Calculated properties

At the r2SCAN level, Ca$_{7}$Ni$_{13}$ (Pmna) shows a volume of 15.7 Å³/atom.
At the r2SCAN+rVV10 level, AgCo$_{2}$InTe$_{6}$ (P1) shows a volume of 26.7 Å³/atom.
At the r2SCAN+rVV10 level, MgCoTe$_{3}$ (P2$_{1}$) shows a volume of 25.7 Å³/atom.
According to r2SCAN+rVV10, FePdSnGeS$_{4}$ (P$\bar{1}$) has a volume of 20.2 Å³/atom.
According to r2SCAN, ScCoGa (P-62m) has a volume of 15.7 Å³/atom.
According to rev-vdW-DF2, SnGeS3 (P21/c) has a volume of 24.5 Å³/atom. When SnGeS3 (P21/c) is measured, the volume is 24.47 Å³/atom (diffraction).
According to r2SCAN+rVV10, CuAg$_2$SbO$_4$ (P2/c) (NM calculation) has a volume of 13.5 Å³/atom.
According to r2SCAN, Mn3B (P21/m) has a volume of 11.6 Å³/atom.
At the r2SCAN+rVV10 level, ZrVTe4 (P2/m) shows a volume of 28.2 Å³/atom.
At the r2SCAN+rVV10 level, FeBi$_{3}$ (Pnma) shows a volume of 27.2 Å³/atom.
According to optB86b-vdW, BiGaO3 (Pm) has a volume of 13.2 Å³/atom.
At the r2SCAN level, Mn2ReO6 (P-31m) shows a volume of 9.9 Å³/atom.
According to r2SCAN, TaNb$_{7}$Mn$_{16}$Sn$_{8}$ (Pmm2) has a volume of 17.0 Å³/atom.
At the r2SCAN+rVV10 level, GaSnNO$_{4}$ (Pmn2$_{1}$) shows a volume of 12.4 Å³/atom.
According to r2SCAN, Tl2MoO6 (C2/c) has a volume of 14.1 Å³/atom.
At the r2SCAN level, Fe$_{12}$Pd$_{4}$N$_{3}$ (Im$\bar{3}$m) shows a volume of 11.7 Å³/atom.
At the r2SCAN level, BaCo$_{4}$O$_{5}$ (I$\bar{4}$) shows a volume of 13.1 Å³/atom.
At the r2SCAN level, LiAg$_{2}$VO$_{4}$ (P2$_{1}$/c) shows a volume of 13.1 Å³/atom.
At the r2SCAN+rVV10 level, NiCuAuSe (P2$_{1}$/m) shows a volume of 15.3 Å³/atom.
According to r2SCAN, NbFe2Au7 (P4/nmm) has a volume of 16.4 Å³/atom.
According to r2SCAN, Zn$_{3}$BN$_{3}$ (P$\bar{6}$) has a volume of 12.9 Å³/atom.
According to r2SCAN, Pt9Si (Cmcm) has a volume of 15.4 Å³/atom.
At the r2SCAN level, AlSi (I4/mmm) shows a volume of 15.5 Å³/atom.
At the r2SCAN level, TiTaN (P3m1) shows a volume of 12.8 Å³/atom.
At the r2SCAN+rVV10 level, LiInTe$_{2}$ (Pna2$_{1}$) shows a volume of 32.8 Å³/atom.
At the r2SCAN level, Sc$_{3}$B$_{4}$C (Cm) shows a volume of 10.6 Å³/atom.
At the r2SCAN+rVV10 level, La$_{2}$MgPtSe$_{5}$ (Pc) shows a volume of 24.4 Å³/atom.
According to r2SCAN, TiPd$_{3}$Si$_{3}$ (P2$_{1}$/m) has a volume of 15.1 Å³/atom.
At the r2SCAN level, NdTi$_{5}$Sb (R3m) shows a volume of 21.6 Å³/atom.
According to r2SCAN+rVV10, V2O5 (P-62m) has a volume of 14.9 Å³/atom. Experimentally, V2O5 (Pmmn) has a volume of 12.91 Å³/atom (diffraction).
According to r2SCAN, MnFeB (Fddd) has a volume of 9.5 Å³/atom.
At the r2SCAN+rVV10 level, YPS$_{4}$ (P2$_{1}$/c) shows a volume of 26.0 Å³/atom. Experiment gives YPS4 (I41/acd) a volume of 22.47 Å³/atom (diffraction).